First-principles data

CoNi2Cu (P4mm), (110) surface, 5.3 Å film
functional: PBE
work function φ: 4.8 eV

InSbSe3, neutral Se vacancy (next to 4 In and 2 Sb) in a sheet, cell size N_atoms = 20
functional: PBEsol
z_max − z_min of the atomic positions: 6.662 Å
average outward breathing displacement of the defect's nearest neighbours: 0.011 Å
maximum host-atom displacement: 0.410 Å

gallium(II) sulfide (P63mc), isolated sheet, 2 monolayers
functional: PBEsol+D3
calculated minimum direct band gap: 2.094 eV
observed: bulk GaS (P63/mmc): smallest direct gap = 2.79 eV (powder, diffuse reflectance)

CrB-type YSi (Cmcm), (100) surface, 4.3 Å film
functional: PBE
calculated electronic band gap: 0.0 eV
observed: bulk YSi (Cmcm): band gap = 0 eV (metallic, no gap)